Calculated properties

[HSE] wolframite-type MgMoO4 (P2/c), (010) surface, 11.4 Å film: calculated band gap = 4.32 eV [measured: bulk MgMoO4 (C2/m): band gap = 4.97 eV (single crystal, optical absorption edge)]